[DFT (PBEsol)] Sn4Ge3 (space group C2/m), (001) surface, 18.4 Å film: specific surface energy = 0.42 J/m^2
[HSE06@PBE] CdPbS2 (space group No. 166), (11-20) facet, 8.0 Å thick layer: computed direct band gap = 2.382 eV
[DFT (PBEsol)] HfTi2CN2 (space group No. 139), (1 1 0) facet, 8.8 Å thick layer: specific surface energy = 1.40 J/m^2
[PBE+D3(BJ)] MoPI (space group No. 186), isolated sheet, 4-layer-thick film: cleavage energy Ecl = 1.34 J/m^2
[DFT-LDA] ScYN2 (space group No. 59), neutral nitrogen-site vacancy (next to 4 Sc and 2 Y), 32-atom supercell, elemental reference states: formation energy E_f = 3.85 eV
[HSE06 hybrid DFT] rock-salt BaTe (space group Fm-3m), (110) surface, 19.7 Å film: electron affinity = 2.48 eV; vs expt.: BaTe (cubic, Fm-3m): electron affinity = 1.43 eV (298 K)
[DFT (PBE)] SnGe3 (space group R3m), In substituting for Ge (next to 1 Ge and 3 Sn), 1 in 21: unit-cell parameter a = 4.249 Å, unit-cell parameter c = 21.05 Å, average of the 4 shortest interatomic distances from the doping site = 2.725 Å, ΔV_atom/V_atom = 1.566 %
[DFT (PBEsol)] lithium niobate-type magnesium titanium trioxide: bulk modulus B0 = 173 GPa; vs expt.: MgTiO3 (R-3): bulk modulus = 161 GPa (single crystal, high-pressure single-crystal X-ray diffraction)
[DFT (PBEsol)] PbSi5 (space group No. 156), (11-20) facet, 6.0 Å thick layer: computed E_gap = 0.00 eV
[DFT (PBEsol)] InScLa2O6 (space group No. 14): computed E_gap = 4.20 eV
[DFT (PBEsol)] stannic selenide (SnSe2) (space group No. 227): E_f = -0.34 eV atom⁻¹; vs expt.: SnSe2 (P-3m1): formation enthalpy = -124.7 kJ/mol (298 K)
[DFT (PBEsol)] Hf2CN (space group P4/mmm), (110) surface, 9.1 Å film: avg. NN distance rNN = 2.204 Å, distance between the top and bottom atomic planes of the slab = 6.974 Å, minimum atomic pair distance r_min = 2.115 Å
[DFT-LDA] alpha-quartz silicon(IV) oxide (space group No. 152), substitutional germanium impurity at the silicon site, substituted fraction x = 1/9 (remark: doubtful: it includes the strain energy of another functional's geometry): substitution energy E_sub = 3.74 eV
[r2SCAN meta-GGA] BiSbSe2Te, isolated sheet: ionisation energy = 5.85 eV
[r2SCAN meta-GGA] aluminum orthoniobate (AlNbO4) (space group No. 4), (1 0 0) facet, 4.9 Å thick layer: computed direct band gap = 3.589 eV
[HSE06@PBE] 2H-molybdenum(IV) telluride (space group No. 194), isolated sheet, 2-layer-thick film: computed direct band gap = 1.597 eV; vs expt.: MoTe2 (P63/mmc): smallest direct gap = 1.06 eV (roughly, as the A exciton's energy, at an unstated temperature, by spectroscopic ellipsometry, on exfoliated multilayer flakes)
[PBE+D3(BJ)] zinc tin trioxide (ZnSnO3) (space group No. 12): electron effective mass = 0.17 m_e
[DFT (PBEsol)] Sc2InN3 (space group P-3m1), (10-10) surface, 14.0 Å film: electron affinity = 3.40 eV
[DFT (PBEsol)] Cd5PbS5Te (space group No. 8): electron effective mass = 0.38 m_e
[DFT (PBEsol)] AgInBi (space group Imm2), (100) surface, 4.8 Å film: avg. NN distance rNN = 2.967 Å, distance between the top and bottom atomic planes of the slab = 3.384 Å, minimum atomic pair distance r_min = 2.689 Å
[DFT (PBEsol)] AlB2-type NbB2 (space group P6/mmm), (11-20) surface, 9.3 Å film: work function φ = 4.74 eV; vs expt.: NbB2 (P6/mmm): work function = 3.65 eV (thermionic emission)
[optB88-vdW] MoTaS4 (space group No. 187), substitutional rhenium impurity at the molybdenum site, substituted fraction x = 1/4 (remark: doubtful: it includes the strain energy of another functional's geometry): substitution energy E_sub = 1.47 eV
[MS2] 3R-tantalum disulphide (space group No. 160), isolated sheet, 1 monolayer: D(E) averaged from about 0.2 eV below to about 0.2 eV above EF = 0.784 states/eV per atom
[DFT (PBEsol)] AlMoTiC (space group No. 164), (11-20) facet, 7.6 Å thick layer: D(E) averaged from about 0.2 eV below to about 0.2 eV above EF = 0.679 states/eV per atom